Crystal & Symmetry & Case & Method & Calculated electronic band gap [eV] & measured \\
\hline
lead hafnate (PbHfO$_3$) & Pbam, no. 55 & - & rev-vdW-DF2 & 2.65 & band gap = 3.4 eV (perovskite, optical measurement) \\
lanthanum copper oxysulfide (LaCuOS) & P4/nmm, no. 129 & - & AM05 & 1.56 & band gap = 3.14 eV (tetragonal, direct) \\
alpha-arsenic tritelluride & C2/m, no. 12 & - & PBE0 & 1.19 & band gap = 1.0 eV (298 K) \\
lithium trihydrogen selenite (Li(H$_2$SeO$_3$)(HSeO$_3$)) & Pc, no. 7 & geometry optimized with r2SCAN & QSGW & 8.63 & optical gap = 4.9 eV (single crystal, 298 K, approximate value, optical absorption edge) \\
rubidium tetrachloroaurate (RbAuCl$_4$) & C2/c, no. 15 & cell and ions relaxed in r2SCAN+rVV10 & B3LYP & 3.50 & optical gap = 2.37 eV (layered ABX4 type, monoclinic, powder absorption spectroscopy) \\
ilmenite (ferrous titanate) & - & based on the r²SCAN + U crystal structure & r2SCANh & 1.76 & - \\
olivine-type Mg$_2$GeSe$_4$ & - & geometry optimized with r2SCAN & DD-r2SCANH with spin-orbit coupling & 2.73 & band gap = 2.02 eV (orthorhombic, single crystal) \\
Cs3Sb2I9 & P-3m1 & - & AM05 & 1.53 & band gap = 2.05 eV (layered perovskite) \\